Simulation summary

compound, space group, system, experiment, theory, remark, result
Sc6Mg2O, "Fm-3m, cubic", "Ni on the Mg site (NiMg), 1 in 8", -, DFT-r2SCAN, -, lattice constant a 9.031 Å; mean distance from the doped site to its 12 nearest neighbours 3.090 Å; change in volume per atom -2.132 %
InFe4Ta, "F-43m, cubic", -, -, DFT-PBEsol, -, lattice constant a 6.783 Å
HfSn2PtS8, P3m1, "Br substituting for S (site 6 of 8), 1 in 24", -, r2SCAN+rVV10, -, lattice constant a 3.634 Å; lattice constant c 23.34 Å; mean distance from the doped site to its 3 nearest neighbours 2.851 Å; change in volume per atom 1.194 %
CaB2GeO6, "R-3, rhombohedral", "Bi on the Ge site (BiGe), 1 in 4", -, DFT-HSE06, -, lattice constant a 4.767 Å; lattice constant c 16.10 Å; mean distance from the doped site to its 6 nearest neighbours 2.183 Å; change in volume per atom 5.292 %
AlSc2YC, "P4/mmm, tetragonal", "Lu on the Y site (LuY), 1 in 8", -, DFT-r2SCAN, -, lattice constant a 4.539 Å; lattice constant c 4.819 Å; mean distance from the doped site to its 2 nearest neighbours 2.371 Å; change in volume per atom -0.501 %
Be2SSe, P-4m2, "Te substituting for S, 1 in 16", -, DFT-HSE06, -, lattice constant a 3.553 Å; lattice constant c 5.023 Å; mean distance from the doped site to its 4 nearest neighbours 2.358 Å; change in volume per atom 1.494 %
MoW3S3Te5, "P1, triclinic", "P on the S site (PS) (site 3 of 3), 1 in 6", -, r2SCAN+rVV10, -, lattice constant a 3.406 Å; lattice constant b 5.893 Å; lattice constant c 13.92 Å; mean distance from the doped site to its 3 nearest neighbours 2.421 Å; change in volume per atom -0.531 %
Ti3HfC2N2, "P4/mmm, tetragonal", "Sn on the Ti site (SnTi) (next to 4 C and 2 N), 1 in 12", -, DFT-r2SCAN, -, lattice constant a 4.418 Å; lattice constant c 4.370 Å; mean distance from the doped site to its 6 nearest neighbours 2.251 Å; change in volume per atom 1.884 %
D022 Al3V, -, "Sc on the Al site (Sc_Al) (site 1 of 2), 1 in 27", -, DFT-r2SCAN, -, lattice constant a 3.774 Å; lattice constant c 8.243 Å; mean distance from the doped site to its 12 nearest neighbours 2.800 Å; change in volume per atom 1.609 %
BaSrPbGe, C2, -, -, DFT-r2SCAN, -, lattice constant a 5.099 Å; lattice constant b 12.25 Å; lattice constant c 4.514 Å; density 5.944 g/cm³; mean distance to the nearest neighbour 3.191 Å; mean distance from Pb to its 2 nearest neighbours 2.900 Å
Cu7Ge, Fm-3m, "Sn substituting for Ge, 1 in 4", -, DFT-r2SCAN, -, lattice constant a 7.287 Å; mean distance from the doped site to its 12 nearest neighbours 2.637 Å; change in volume per atom 1.832 %
FeNa2Br4, "Cmmm, orthorhombic", "Cl on the Br site (ClBr) (5-fold site), 12.5% Cl", -, DFT-HSE06, -, lattice constant a 8.480 Å; mean distance from the doped site to its 5 nearest neighbours 2.797 Å; change in volume per atom -2.633 %
Nb2Ti5HfN8, "I4/mmm, tetragonal", -, -, DFT-PBEsol, -, lattice constant a 6.073 Å; lattice constant c 8.598 Å
TiZrHfN3, "P2/m, monoclinic", -, -, DFT-r2SCAN, -, lattice constant a 5.483 Å; lattice constant b 3.159 Å; lattice constant c 7.670 Å
GaIn7S8, "Pm, monoclinic", -, -, DFT-r2SCAN, doubtful, lattice constant a 4.752 Å
Sn2Ir, "Fm-3m, cubic", "Ge on the Sn site (GeSn), 12.5% Ge", -, DFT-r2SCAN, -, lattice constant a 6.318 Å; mean distance from the doped site to its 4 nearest neighbours 2.654 Å; change in volume per atom -2.365 %
Cd4MnS5, I-4, "Se substituting for S (next to 3 Cd and 1 Mn), 1 in 15", -, DFT-r2SCAN, -, lattice constant a 9.224 Å; lattice constant c 5.838 Å; mean distance from the doped site to its 4 nearest neighbours 2.612 Å; change in volume per atom 0.916 %
PdWNb6, "I4/mmm, tetragonal", -, -, DFT-r2SCAN, -, lattice constant a 4.606 Å; lattice constant c 13.08 Å; density 10.14 g/cm³; mean distance to the nearest neighbour 2.810 Å; shortest distance between two atoms 2.810 Å
AlPt7, "Fm-3m, cubic", "Ge on the Al site (GeAl), 1 in 4", -, DFT-r2SCAN, -, lattice constant a 7.848 Å; mean distance from the doped site to its 12 nearest neighbours 2.805 Å; change in volume per atom 0.380 %
GaNb2, "I4/mmm, tetragonal", -, -, DFT-r2SCAN, -, lattice constant a 3.436 Å; lattice constant c 8.689 Å; density 8.275 g/cm³; mean distance to the nearest neighbour 2.819 Å; mean distance from Nb to its 10 nearest neighbours 2.844 Å
CuLa4Mg, "P4/mmm, tetragonal", "Au on the Mg site (AuMg), 25% Au", -, DFT-r2SCAN, -, lattice constant a 3.690 Å; lattice constant c 13.33 Å; mean distance from the doped site to its 12 nearest neighbours 3.456 Å; change in volume per atom -2.340 %
AuKI4, "P2_1/c, monoclinic", -, "a = 9.686, b = 7.045, c = 13.932 Å (diffraction, on the paper's own axes)", DFT-r2SCAN, -, lattice constant a 9.976 Å; lattice constant b 7.079 Å; lattice constant c 14.30 Å
Cd3Zn5S2Te6, Cm, -, -, DFT-r2SCAN, -, lattice constant a 29.18 Å; lattice constant b 4.306 Å; lattice constant c 7.518 Å
marcasite-type RuN2, -, -, "a = 4.073, b = 4.888, c = 2.707 Å (on the paper's own axes)", DFT-PBEsol, -, lattice constant a 4.061 Å; lattice constant b 4.858 Å; lattice constant c 2.673 Å; density 8.128 g/cm³; mean distance to the nearest neighbour 1.575 Å; shortest distance between two atoms 1.341 Å
Al3Ga2In3As8, "Cm, monoclinic", "B on the Al site (BAl) (site 1 of 3), 1 in 9", -, DFT-r2SCAN, -, lattice constant a 13.58 Å; lattice constant b 4.097 Å; lattice constant c 14.22 Å; mean distance from the doped site to its 4 nearest neighbours 2.161 Å; change in volume per atom -1.982 %
ZnS, Cm, -, -, DFT-r2SCAN, -, lattice constant a 6.596 Å; lattice constant b 3.807 Å; lattice constant c 15.75 Å
Al7Ag5, "Cmmm, orthorhombic", "Sn on the Al site (SnAl) (next to 7 Ag and 5 Al), 7.14% Sn", -, DFT-r2SCAN, -, lattice constant a 5.764 Å; lattice constant b 17.59 Å; lattice constant c 3.976 Å; mean distance from the doped site to its 12 nearest neighbours 2.953 Å; change in volume per atom 2.523 %
Zr3S3Se2Te, "Cm, monoclinic", -, -, HSE06+D3, -, lattice constant a 19.43 Å; lattice constant b 3.750 Å; lattice constant c 6.397 Å; density 4.673 g/cm³; mean distance to the nearest neighbour 2.608 Å; β of the conventional cell 92.47 °
MoCs2OF5, -, "thin film exposing the (100) face, about 10 Å thick ({110} on the underlying cubic axes)", -, DFT-PBEsol, -, lattice constant a 6.440 Å; lattice constant b 9.043 Å; mean distance to the nearest neighbour 2.150 Å; height between the outermost atoms 9.021 Å
Pd5Ti3, "P4/mmm, tetragonal", "Cd on the Ti site (CdTi) (next to 9 Pd and 5 Ti), 16.7% Cd", -, DFT-r2SCAN, -, lattice constant a 3.262 Å; lattice constant c 11.65 Å; mean distance from the doped site to its 14 nearest neighbours 2.941 Å; change in volume per atom 0.980 %
Sn2Ge3Te5, R3m, "Ga substituting for Ge (site 1 of 3), 8.33% Ga", -, r2SCAN+rVV10, -, lattice constant a 4.264 Å; lattice constant c 55.14 Å; mean distance from the doped site to its 6 nearest neighbours 3.037 Å; change in volume per atom -0.474 %
In2NbTa2S6, "C2, monoclinic", -, -, DFT-PBEsol, -, lattice constant a 9.948 Å; lattice constant b 5.743 Å; lattice constant c 8.534 Å